Simulation summary

## phenacite-type trigermanium tetranitride
PET-MAD-S 1.6 (machine-learned potential) results
remark: without LO-TO splitting
highest Γ-point phonon frequency: 900 1/cm
experimental value: Ge3N4 (Fd-3m): highest zone-centre phonon = 854 cm⁻¹ (polycrystal, Raman)

## Nb₂CN [#156]
GGA-PBE results
bulk resistivity × MFP, basal plane: 14.45 10⁻¹⁶ Ω m²
product of resistivity and electron mean free path along the c direction: 5.109 10⁻¹⁶ Ω m²

## rock-salt lanthanum monophosphide, +2.4% [110]/[001] shear strain
GGA-PBEsol results
mean NN distance: 2.988 Å
shortest center-to-vertex distance in the P coordination polyhedron: 2.988 Å
d_max from P to its first coordination shell: 2.989 Å

## MnZnSe₂ (manganese zinc selenide) [#8]
mBJ results
magnetization M: 0.0 Bohr magnetons per atom

## GeSi3 [P3m1], +2.4% biaxial strain in the (0001) plane, other dimensions held
GW (G0W0 from PBE) results
calculated band-gap energy: 0.8 eV

## iron monosulfide, sheet
MACE-MPA-0 (machine-learned potential) results
remark: without LO-TO splitting
highest Γ-point phonon frequency: 417 1/cm

## HfRh₃ intermetallic [#221], at 15 GPa
LDA results
density of electronic states g(E) within roughly 0.2 eV on either side of the Fermi level: 0.789 states/eV per atom
average Fermi velocity: 4.732 10⁵ m/s

## tin(IV) oxide, sheet
r²SCAN results
lowest zone-center optical phonon frequency (negative if imaginary): 419.9 1/cm

## ordered Sc₀.₆In₀.₂Al₀.₂N [#160]
GGA-PBE results
elastic Debye temperature θD: 711.6 K

## Zn5S3SeTe [C222]
PET-OMAD-S (machine-learned potential) results
formation energy per atom: -0.7 eV atom⁻¹

## GeSi₂ [#156], biaxial ε∥ = -1.6%, (112̄0) plane
GGA-PBEsol results
strain energy per atom: 6.514 meV per atom
average in-plane stress (tensile positive): -3.177 GPa

## rock-salt indium mononitride
GFN1-xTB (tight binding) results
bulk modulus: 125 GPa
experimental value: bulk modulus = 170 GPa (rocksalt)

## iron orthotantalate [#14]
PET-OMat-S (machine-learned potential) results
mean atomic volume: 12 Å³ per atom

## sodium monoxide [#62], +1% uniaxial strain parallel to [100]
LDA results
remark: doubtful: it includes the strain energy of another functional's geometry
strain energy per atom: 2.614 meV per atom

## CoPt₂NiSi₄ (cobalt platinum nickel silicide) [#6], biaxial ε∥ = -2%, (010) plane
GGA-PBEsol results
remark: doubtful: the average over energy may be far from the value at the Fermi level itself, and can even change the other way
density of electronic states g(E) within roughly 0.2 eV on either side of the Fermi level: 0.283 states/eV per atom

## dihydrogen monoxide [#102], +3.6% uniaxial strain parallel to [001]
LDA results
remark: doubtful
hole eff. mass (directional harmonic avg.): 1.838 m_0